DFT results

Task: estimate the r2SCAN+rVV10 result for In2TiH6 (space group C2/m) (remark: without LO-TO splitting).
Answer: top optical phonon 1556 cm-1

Task: estimate the DFT-r2SCAN result for Ti4C2SbAs (space group P-6m2) (keeping the Sc4C2SbAs lattice).
Answer: mean distance to the nearest neighbour 2.444 Å and mean distance from the Ti site to its 3 nearest neighbours 2.259 Å

Q: What does DFT-HSE06 give for In3NPAs (space group P3m1) (at 4 GPa)?
A: The density of states within about 0.2 eV of the Fermi level is 0.073 states/eV per atom.

Q: What does DFT (LDA) give for YNiZn4 (space group P-6m2)?
A: The volume is 14.8 Å³/atom.

Task: estimate the PET-OMat-S (machine-learned potential) result for Y2VCu3 (space group R-3m).
Answer: energy of formation -0.01 eV/atom

Task: estimate the PET-OMat-S (machine-learned potential) result for Ti2TaMo3 (space group Pm).
Answer: highest zone-centre vibration of the computed cell 266.8 cm⁻¹

Task: estimate the PET-MAD-S 1.6 (machine-learned potential) result for Nb6VAl (space group Pm-3) (remark: without LO-TO splitting).
Answer: top optical phonon 266 cm-1

Task: estimate the PET-MAD-S 1.6 (machine-learned potential) result for MgCdPb4S2Se4 (space group Cm).
Answer: shear modulus (Hill average) 14.57 GPa, Young's modulus (Hill average) 36.44 GPa, highest zone-centre vibration of the computed cell 289.1 cm⁻¹, energy of mixing from MgPb2SSe2 and CdPb2SSe2 in the Cmc21 structure 0.689 meV/atom, Poisson's ratio (Hill average) 0.251 and longitudinal speed of sound in a polycrystal 2.563 km/s

Task: estimate the DFT-PBEsol result for Sn2GeSi (space group P-4m2).
Answer: lowest optical phonon at the zone centre (negative if imaginary) 54.71 cm⁻¹

Q: What does DFT-HSE06 give for stannite Ag2ZnSnS4 (biaxially strained by +0.5% in the (001) plane)?
A: The lowest optical phonon at the zone centre (negative if imaginary) is 49.87 cm⁻¹.

In the lab, ZnS (8-layer polytype, P63mc) at ambient pressure shows a volume of 19.71 Å³/atom (diffraction).
Q: What does DFT-PBEsol give for 8H-ZnS (pressurized to 6 GPa)?
A: The volume is 18.0 Å³/atom.

Q: What does MACE-MPA-0 (machine-learned potential) give for K2NiF4-type Ca2SiO4 (space group I4/mmm) (biaxially strained by +3% in the (100) plane)?
A: The energy relative to the unstrained cell is 17.30 meV/atom and the mean in-plane stress, positive in tension is 7.876 GPa.